Computed values

Compound & Space group & Case & Functional & Result & experiment \\
\hline
paratellurite (TeO$_2$) & - & - & HSE06@PBE & computed largest energy gap near the Fermi level 3.907 eV; computed gap between the highest occupied and lowest unoccupied levels 3.907 eV & band gap = 3.69 eV (powder, 295 K, diffuse reflectance) \\
rutile-type SiO$_2$ & - & - & PET-MAD-S 1.6 (machine-learned potential) & V/N 7.8 Å3/atom & volume = 7.79 Å³/atom (diffraction) \\
Mg$_2$InGa$_3$O$_8$ & R$\bar{3}$m, no. 166 & neutral O vacancy defect (next to 2 Ga, 1 In and 1 Mg), 28-atom simulation cell & LDA & computed largest energy gap near the Fermi level 1.361 eV; computed gap between the highest occupied and lowest unoccupied levels 1.361 eV & - \\
WMoP2As2 & Cm & - & PBEsol & electronic density of states near the Fermi level (within about 0.4 eV) 0.228 states/eV per atom; modulus of rigidity (Hill average) 120.7 GPa; Young's modulus (Voigt–Reuss–Hill average) 295.6 GPa; Poisson's ratio (Hill) 0.225 & - \\
2H-GaP(10$\bar{1}$0) slab & - & thickness t = 9.9 Å & LDA & valence band maximum below the vacuum level 5.37 eV & GaP (F-43m): ionisation energy = 6.01 eV \\
Ti$_2$Ga(11$\bar{2}$0) slab & P6$_3$/mmc, no. 194 & thickness t = 9.0 Å & PBEsol & mean NN distance 2.625 angstrom; z$_{max}$ − z$_{min}$ of the slab's atomic positions 6.869 angstrom; shortest interatomic distance 2.571 angstrom & - \\
GaAlO$_3$ & Cm, no. 8 & - & PBE+D3 & computed largest energy gap near the Fermi level 3.147 eV; computed gap between the highest occupied and lowest unoccupied levels 3.147 eV & GaAlO3 (alloy, R-3c): band gap = 6.45 eV (film, XPS energy-loss onset) \\
IrO2 & P42/mnm & (110) surface, 6.3 Å film & PBEsol & E$_{vac}$ − E$_F$ 5.97 eV & - \\
InAl$_3$As$_4$(100) slab & I4/mmm, no. 139 & thickness t = 5.4 Å & MACE-MPA-0 (machine-learned potential) & specific surface energy 0.18 J/m2 & - \\
CoNiSi$_4$(100) slab & C2/m, no. 12 & thickness t = 6.2 Å & PBEsol & specific surface energy 1.49 J/m2 & - \\
PbSiGe$_2$(11$\bar{2}$0) slab & R3m, no. 160 & thickness t = 4.2 Å & PET-OMat-S (machine-learned potential) & specific surface energy 0.53 J/m2 & - \\
wurtzite AlN & - & - & PET-OMAD-S (machine-learned potential) & formation energy per atom -1.49 eV per atom & formation enthalpy = -318 kJ/mol (hexagonal, 298.15 K) \\